According to DFT-r2SCAN, W2ThLaB8 (Amm2, #38) (+1.5% biaxial strain in the (001) plane) has a d_max from B to its first coordination shell of 2.107 Å and a relative change in the (001) interplanar spacing of -0.748 %.
According to DFT-PBE, rhombohedral BTO (at 12 GPa) has a cell length a of 5.588 Å, a cell length c of 6.849 Å, a mass density of 6.273 g/cc, a ⟨d_NN⟩ of 2.085 Å, a d_max from Ba to its first coordination shell of 2.829 Å and a volume change of -8.811 %. In experiments on BaTiO3 (phase not stated) at ambient pressure, the density is 6.02 g/cm³ (with 0.45 wt% Fe2O3). In experiments on BaTiO3 (rhombohedral, R3m) at ambient pressure, a = 5.656, c = 6.951 Å (hexagonal axes).
According to DFT-r2SCAN, MoTiSi2 (Pmm2, #25) (-0.75% biaxial strain in the (001) plane) has a cell length a of 3.093 Å, a unit-cell parameter b of 3.973 Å, a cell length c of 4.695 Å, a mass density of 5.756 g/cc, a ⟨d_NN⟩ of 2.598 Å and a minimum first-shell distance around Mo of 2.594 Å.
According to rigid-ion Morse (force field), MgZnO2 (Cm) (+2% biaxial strain in the (100) plane) has a strain-induced change in total energy of 3.334 meV atom⁻¹ and an average in-plane stress (σ_xx + σ_yy)/2 (tensile > 0) of 1.905 GPa.
At the DFT-PBE level, rhombohedral bismuth (R-3m, #166) shows a highest zone-center phonon frequency of the computed cell of 101.3 cm^-1.
According to HSE06@PBE, fluorite calcium fluoride has a computed bandgap energy of 9.54 eV. Experiment gives it a band gap of 12.0 eV.
At the DFT-PBEsol level, In3PAsSb (Cm, #8) (-3.6% biaxial strain in the (001) plane, other dimensions held) shows a strain-induced change in total energy of 31.65 meV atom⁻¹ and an average in-plane stress (σ_xx + σ_yy)/2 (tensile > 0) of -5.113 GPa.
According to CHGNet 0.3.0+D3(BJ) (machine-learned potential), ZnCoTe2 (P-4m2, #115) (-1.5% biaxial strain in the (001) plane) has a cell volume per atom of 24.4 A^3/atom.